DFT results

- SnGeO4 (space group R-3m): DFT (PBEsol) theoretical lowest direct bandgap 2.016 eV
- V2MoRu (space group Fm-3m), P = 3 GPa: SCAN electronic DOS in a window of about ±0.2 eV centered on the Fermi energy 0.392 states/eV per atom
- Ti2C (space group Fd-3m), -1.5% (001) biaxial strain: r2SCAN meta-GGA atomic volume 13.2 Å3/atom
- alpha-Sn: DFT (PBE) atomic volume 36.7 Å3/atom; vs measured: volume = 34.19 Å³/atom (diffraction)
- Sb2S3 (space group R-3m): HSEsol theoretical bandgap energy 0.49 eV; vs measured: Sb2S3 (antimonite, Pnma): band gap = 1.7 eV
- Ge5Si3 (space group P3m1): HSE06 hybrid DFT theoretical bandgap energy 0.94 eV
- Ag2Cu3InSn2 (space group Pm), -1% biaxial strain in the (100) plane: r2SCAN meta-GGA longest Cu bond length in the first coordination shell 2.914 Å, relative change in the (100) interplanar spacing 1.128 %
- Pb2Ti2P3Cl3 (space group P-6m2), P = 0.5 GPa: MACE-MPA-0 (machine-learned potential) atomic volume 21.3 Å3/atom